DFT results

When rock-salt RbF [Fm-3m] is calculated with r2SCAN+D3 (remark: without LO-TO splitting), the ω_max(Γ) is 165 cm⁻¹. In experiments on it, the highest zone-centre phonon is 156 cm⁻¹ (far-infrared reflection). When MgAgAs-type HfNiSn is calculated with AM05, the stiffness matrix element C33 is 267 GPa, the stiffness matrix element C44 is 79.4 GPa and the stiffness matrix element C66 is 79.4 GPa. We ran r2SCAN+D4 on rhombohedral LuFe2O4 [R-3m] and found that its spin magnetic moment of Fe is 3.54 μB. We ran BEEF-vdW on Hg3Se2Br2 [C2/m] and found that its heat of formation is -0.28 eV per atom. When bcc K is calculated with r2SCAN, at 300 K with vibrations, the atomic volume is 80.4 A^3/atom. In the lab, it shows a volume of 75.62 Å³/atom (diffraction). When Cs2AgF4 [Cmce] is calculated with MS2, the heat of formation is -2.10 eV per atom. When tetragonal TiRh [P4/mmm] is calculated with PBEsol, the heat of formation is -0.74 eV per atom. Measurements on TiRh (phase not stated) find a formation enthalpy of -143 kJ/mol (calorimetry at 1400 K, high-temperature mixing calorimetry). We ran PBE on α-CuN3 and found that its heat of formation is 0.59 eV per atom. Measurements on CuN3 (I41/a) find a formation enthalpy of 66.7 kcal/mol (298 K, azide).